r²SCAN+rVV10 gives In31MnAs31Se (space group #160) a formation energy of -0.37 eV per atom.

r²SCAN+U predicts that MnTiO4 (space group P21212) has a shear modulus of 121 GPa and a Young's modulus of 309 GPa.

Experiment gives Co3TeO6 (C2/c) a volume of 11.28 Å³/atom (292 K, diffraction). r²SCAN+U+rVV10 predicts that Co3TeO6 (space group R3) has a volume of 10.7 Å³ per atom.

r²SCAN+rVV10 predicts that PbSrTe2 (space group #141) has an energy above competing phases of 14 meV/atom.

r2SCAN predicts that PtPdB (space group #19) has a volume of 12.9 Å³ per atom.

r2SCAN predicts that VTaB3 (space group #63) has a shear modulus of 236 GPa and a Young's modulus of 563 GPa.

r2SCAN predicts that ordered Zr2.5Ti0.5N2 (space group #8) has a theoretical band gap of 0.00 eV.

r2SCAN predicts that Pb2Zr5B8 (space group #166) has a bulk modulus of 114 GPa.

r2SCAN gives Cd7B4O12 (space group #14) a volume of 12.8 Å³ per atom.

r2SCAN predicts that CaCdBeSO4F4 (space group #119) has a theoretical band gap of 5.31 eV.

r2SCAN predicts that InAuCuTi(1 1 2) (space group #119) (remark: on (112), nearest to Ti) has a barrier to splitting adsorbed H2 in r2SCAN of 0.34 eV and a transition-state energy for splitting H2 in r2SCAN of -0.08 eV.

r2SCAN gives ZnCN2(1 1 2) (space group #119) a surface energy of 0.66 J/m².

r2SCAN gives Hf3Pd2CuInSn2 (space group P3m1) a density of 10.43 g/cm³, an energy above competing phases of 18 meV/atom and a cohesive energy of 5.04 eV/atom.

Experimentally, Al2MgO4 (spinel, Fd-3m) has a formation enthalpy of -3.4059 eV/atom (298 K, assessed for consistency with phase equilibria). HSE06 gives Al2MgO4 (space group #160) a formation energy of -3.10 eV per atom.

r²SCAN+U predicts that VCu2O3 (space group #49) has a density of 4.44 g/cm³.

r²SCAN+rVV10 predicts that Ga2NiMg(1 7 0) (space group #63) (no spin) has a work function of 3.87 eV.